Simulation summary

Compound, Symmetry, System, Theory, Remark, Result, lab value
SnS2, -, atomically thin sheet, DFT-r2SCAN, -, hole mass (harmonic mean over directions) 0.471 m_e, -
AlB3N4, Pmm2, -, DFT (LDA), -, volume 9.7 Å³/atom, -
SnSiO4, C2/c, -, rigid-ion Morse (force field), without LO-TO splitting, top optical phonon 1058 cm-1, -
LaBiGa2O6, P4/mmm, -, SevenNet-0 (machine-learned potential), -, elastic constant C44 85.45 GPa; Poisson's ratio (Hill average) 0.299; longitudinal speed of sound in a polycrystal 5.900 km/s; transverse speed of sound in a polycrystal 3.161 km/s; elastic Debye temperature 459.6 K, -
Ni4TiPbO8, F-43m, -, MACE-MPA-0 (machine-learned potential), not the ground state, shear modulus (Hill average) 55.73 GPa; Young's modulus (Hill average) 146.9 GPa; elastic constant C11 190.4 GPa; elastic constant C12 106.6 GPa; elastic constant C44 67.45 GPa; Poisson's ratio (Hill average) 0.318, -
TaSSe, P63mc, at 1 GPa, r²SCAN+D3(BJ), -, volume 20.4 Å³/atom, -
AuAg3, Cmmm, -, DFT-PBEsol, -, density of states within about 0.2 eV of the Fermi level 0.270 states/eV per atom, -
BaFe2SnO6, P4/mmm, -, DFT-r2SCAN, -, net moment 0.78 μB/atom, -
SiGe7, Pmm2, +1.5% shear strain between [100] and [010], Tersoff (force field), without LO-TO splitting, top optical phonon 424 cm-1, -
Ta2Mo4CN5, P3m1, -, PET-OMat-S (machine-learned potential), without LO-TO splitting, top optical phonon 640 cm-1, -
ordered FeSe0.5Te0.5, -, atomically thin sheet, HSEsol, -, calculated band gap 0.00 eV, -
nevskite (BiSe), -, +1.5% isotropic strain within the (0001) plane, PBE+D3(BJ), -, volume 29.4 Å³/atom, unstrained BiSe (Fm-3m): volume 26.87 Å³/atom (diffraction)